crystal; space group; system; theory; remark; volume [Å³ per atom]; observed
LaZr2N3; I4/mmm; -; DFT-r2SCAN; -; 14.2; -
CaCu₃; R3̄m, #166; -; DFT-PBEsol; -; 17.6; -
CdPbSe₂SnTe; Imm2, #44; -; DFT-HSE06; -; 28.4; -
BiInS₃; C2/m, #12; -; rVV10; -; 26.1; -
Ba₂F₂S; P3̄m1, #164; -; PET-MAD-S 1.6+D3(BJ) (machine-learned potential); -; 24.7; -
ordered Sr₀.₇₅Ca₀.₂₅RhSn; I4mm, #107; -; DFT-PBEsol; -; 24.5; -
w-aluminum nitride; -; +1% uniaxial strain parallel to [0001]; PET-OMat-S (machine-learned potential); -; 10.7; unstrained AlN (P63mc): volume 10.43 Å³/atom (diffraction)
Ta2V3Ni; R-3m; -; r²SCAN+rVV10; -; 14.2; -
KTl2Br3; Immm; -; vdW-DF3-opt1; -; 35.0; -
wurtzite magnesium sulphide; P6₃mc, #186; -; DFT-PBEsol; -; 22.5; MgS (Fm-3m): volume 17.61 Å³/atom (diffraction)
mercury(II) fluoride; Fm3̄m, #225; -; rSCAN; -; 14.3; volume 14.17 Å³/atom (diffraction)
rhombohedral BiFeO3; R3c; -3% biaxial strain in the (0001) plane; DFT-PBEsol; -; 11.7; unstrained BiFeO3 (R3c): volume 12.40 Å³/atom (10 K, diffraction)
CuSnAsSe; R3m; -; DFT-r2SCAN; -; 24.4; -
Heusler AlCo₂Nb; Fm3̄m, #225; biaxial ε_∥ = -0.8%, (001) plane; DFT-HSE06; -; 13.1; -
BaCN2; R-3m; -; PBEsol0; -; 19.8; -
C₃Si₂Zr; Imm2, #44; -; DFT-r2SCAN; -; 12.1; -
ordered In₀.₆Ga₀.₂Al₀.₂P; Cm, #8; -; DFT-r2SCAN; -; 23.5; -
MgZrFe4; F-43m; -; DFT-PBEsol; -; 13.2; -
ordered In₀.₄Ga₀.₂Al₀.₄Sb; Imm2, #44; -; DFT (LDA); -; 30.4; -
Br₂Cl₂HgNa₂; Cmmm, #65; -; PET-OMAD-S+D3(BJ) (machine-learned potential); -; 24.7; -
InB3N4; P-43m; -; DFT-PBEsol; -; 8.0; -
I₆K₂Po; I4/m, #87; -; PET-MAD-S 1.6 (machine-learned potential); -; 43.9; -
ordered Hf₀.₂Ti₀.₈S₀.₈Se₁.₂; P3m1, #156; -1.2% uniaxial strain parallel to [11̄00]; rVV10; -; 21.8; -
AlIn₃NSb₃; Cm, #8; -; PET-OMat-S (machine-learned potential); -; 25.9; -
ordered Sb₂S₁.₅Se₀.₅Te; R3m, #160; -; rVV10; -; 28.4; -
vanadium disulfide; R3̄m, #166; -; DFT (LDA); -; 16.1; -
CsPbRbS₄Th; P2/m, #10; -; MACE-MPA-0+D3(BJ) (machine-learned potential); -; 30.7; -
OSZn₂; Cm, #8; -; DFT-r2SCAN; -; 15.2; -
ordered Al₀.₅In₀.₅Sc; P4/mmm, #123; -; BEEF-vdW; -; 21.1; -
barium carbonate; R3m, #160; biaxial ε_∥ = -1%, (0001) plane; r²SCAN+rVV10; doubtful: it relaxed to a cell whose proportions differ from the given one's by over 8%; 14.4; unstrained BaCO3 (Pnma): volume 15.19 Å³/atom (diffraction)
ordered CdGeAs₀.₅P₁.₅; C2, #5; -; DFT-HSE06; -; 23.2; -
RbLiHgF6; P312; -; vdW-DF-C09; -; 17.1; -